Simulation summary

compound  symmetry  case  theory  result  experimental value
orthorhombic Ir$_{5}$Hf$_{2}$Si$_{3}$  Cmc2$_{1}$  -  r2SCAN  ρ(300 K) 105 μΩ·cm  -
orthorhombic Ti$_{3}$CaO$_{7}$  Pnma  -  r2SCAN  rigidity modulus 40 GPa; Young's modulus 94 GPa  -
SrTa4O11  P6322  -  G0W0 from r2SCAN, before the exciton  calculated QP gap E$_{g}$ (G₀W₀, no e–h interaction) 5.46 eV  -
orthorhombic ordered Mg$_{0.25}$Cd$_{0.75}$S  Pmn2$_{1}$  -  HSE06  formation energy -1.0 eV atom⁻¹  -
orthorhombic ZnHg$_{2}$S$_{3}$  Cmc2$_{1}$  temperature: 300  Boltzmann equation in the hybrid HSE06  average κ$_{L}$ at 300 K (HSE06, BTE) 1.43 W m-1 K-1; mean ratio of phonon linewidth to phonon frequency at 300 K from the Boltzmann equation with HSE06 force constants 3.33 %; HSE06 BTE fraction of phonon thermal conductivity arising from intermode tunneling at 300 K 7.62 %  -
hexagonal InY$_{3}$N$_{2}$  P6$_{3}$/mmc  -  r2SCAN  r2SCAN square-wire resistivity ρ (w = 8 nm, T = 300 K, any SOC correction included) 35.9 μΩ·cm; Drude momentum relaxation time of electrons at 300 K in r2SCAN, with any spin-orbit coupling correction included 9.2 fs; Ziman resistivity ρ$_{e}$-ph at T = 77 K 6.90 μΩ·cm; plasma energy ħω_p calculated with r2SCAN, including any SOC shift 3.89 eV; r2SCAN phonon-limited temperature coefficient of resistivity α at 300 K with any correction for spin-orbit coupling 0.360 % per K; ratio of worst-direction to best-direction resistivity in r2SCAN, after any SOC correction 16.02  -
orthorhombic ScCuBaS$_{3}$  Cmcm  -  DD-r2SCANH with spin-orbit coupling  calculated VBM–CBM gap 2.0 eV  band gap 2.06 eV (powder, diffuse reflection spectroscopy)
tetragonal AgYTe$_{2}$  P-42$_{1}$m  -  HSEsol  average volume per atom 29 Å³/atom  -
monoclinic V$_{2}$ScO$_{6}$  P2$_{1}$/c  -  r2SCAN+U  bulk modulus B 148 GPa  -
orthorhombic perovskite HfCdO$_{3}$  -  -  G0W0 from r2SCAN  hole complexity factor (G0W0) 3.5; m$_{h}$* (G0W0, lightest direction) 3.44 m₀; G₀W₀ quasiparticle hole mass in the direction of largest mass 4.83 m₀; assured Fermi surface complexity factor for holes from G0W0 3.3; assured G0W0 hole DOS effective mass 7.10 m₀  -
orthorhombic Hf$_{4}$SrN$_{6}$  Cmcm  -  r2SCAN+rVV10  average volume per atom 13 Å³/atom  -
monoclinic SnRhS  P2$_{1}$/c  -  derived from AMSET without the carriers' screening of phonons (r2SCAN's bands fitted to HSE06's, with spin-orbit coupling), and from the phonons' Boltzmann equation (r2SCAN+rVV10)  p-type zT_max at 600 K with κ$_{lat}$ extrapolated from 300 K 0.342  -